Compound, Space group, Case, experiment, Functional, Remark, Result
monoclinic arsenic telluride, -, +2% biaxial strain in the (001) plane, "unstrained As2Te3 (alpha, monoclinic, C2/m): highest zone-centre phonon = 200 cm⁻¹ (powder, 300 K, Raman spectroscopy)", rVV10, without LO-TO splitting, highest optical phonon frequency at Γ 180 cm⁻¹
cesium azide, R-3m, -, -, WC, -, volume 27 Å3/atom
copper(III) fluoride, P6322, -3% biaxial strain in the (10-10) plane, -, GAM, -, frequency of the lowest Γ-point optical mode (negative values denote imaginary frequencies) 151.0 cm⁻¹
HfMoPt4, Pmmm, -, -, HSE06, -, density of states N(E) averaged over approximately EF ± 0.2 eV 0.395 states/eV per atom
Ni2SnO4, Fd-3m, -, -, PBEsol, not the ground state, bulk elastic modulus 185 GPa
BeLiAs, P63/mmc, -, -, PBEsol, -, CBM effective mass 0.24 m₀
WPbCaO6, P312, -, -, PBEsol, -, volume 14 Å3/atom
MgTe, R3m, at 1.5 GPa, MgTe (P63mc) at ambient pressure: volume = 33.00 Å³/atom (diffraction), PBEsol, -, volume 32 Å3/atom
TlKTeSe4, Cm, "+2.4% biaxial strain in the (001) plane, other dimensions held", -, HLE16, -, theoretical Eg 1.3 eV
MoGeO2, C2/m, -, -, r2SCAN, -, frequency of the lowest Γ-point optical mode (negative values denote imaginary frequencies) 81.41 cm⁻¹
Si2CN4, Aea2, -2.4% uniaxial strain along [100], -, PET-MAD-S 1.6 (machine-learned potential), -, strain energy per atom 3.263 meV per atom; uniaxial stress (tension positive) -3.385 GPa
AuNa3Te2, R-3c, -, -, PBEsol, -, elastic-constant Debye temperature TD 145.9 K
Pd5ZnV2, I4/mmm, -, -, r2SCAN, -, volume 15 Å3/atom
InB2AsSb2, P3m1, -, -, HSE06, without LO-TO splitting, highest optical phonon frequency at Γ 640 cm⁻¹
Cd3MgSTe3, Amm2, on the lattice of MgZn3STe3, -, r2SCAN, -, frequency of the lowest Γ-point optical mode (negative values denote imaginary frequencies) -27.52 cm⁻¹
NbTaSrBa3O9, P3m1, -, -, MACE-MPA-0 (machine-learned potential), -, volume 16 Å3/atom